Computed values

With PET-MAD-S 1.6 (machine-learned potential), we obtain for Cu3AsS4 in I-42m a formation energy of -0.31 eV/atom. In experiments on Cu3AsS4 (Pmn21), the formation enthalpy is -172.2 kJ/mol (powder, 298 K, EMF).

With PBE+D3(BJ), we obtain for F1 I3 K4 in Pm-3m a formation energy of -1.99 eV/atom.

With LDA, we obtain for Na3Y2LuS6 in C2/m a formation energy of -1.99 eV/atom.

With PBEsol, we obtain for TaSiB2 in R-3m a formation energy of 0.28 eV/atom.

Calculations on D022 NbPd3 in I4/mmm with PET-OMAD-S (machine-learned potential) yield a formation energy of -0.47 eV/atom.

Calculations on Al1 Nb1 Ru2 in Fm-3m with r²SCAN yield a formation energy of -0.72 eV/atom.

With PBEsol, we obtain for Pt1 Rb2 Si2 in P-3m1 a formation energy of 0.03 eV/atom.

Calculations on Al5 Mo1 Ta1 Ti1 in P4/mmm with r²SCAN+SOC yield a formation energy of -0.29 eV/atom.

With AM05, we obtain for Au1 Pt2 Sc3 in P-3m1 a formation energy of -1.07 eV/atom.

Calculations on Al2 Rh1 Ru1 in P4/mmm (1 + 1 superlattice) with revPBE yield a formation energy of -0.91 eV/atom.

Calculations on Hg1 Mg1 S2 in P-4m2 with PBE+D3(BJ) yield a formation energy of -0.83 eV/atom.

Calculations on RuTl2 in Fddd with PBEsol yield a formation energy of 0.53 eV/atom.

With PBEsol, we obtain for Os1 Ru2 Ti3 in P-3m1 a formation energy of -0.75 eV/atom.

With r²SCAN, we obtain for P2 Pd2 Sr1 in I4/mmm (remark: doubtful: it includes the strain energy of another functional's geometry) a formation energy of -0.90 eV/atom.

Calculations on wurtzite CdSe in P6_3mc with r²SCAN yield a formation energy of -0.75 eV/atom. Measurements on it find a formation enthalpy of -32.6 kcal/mol, or -0.707 eV/atom (300 K).

With LDA, we obtain for F2 Hg1 Na1 in R-3m (remark: doubtful: it includes the strain energy of another functional's geometry) a formation energy of -1.89 eV/atom.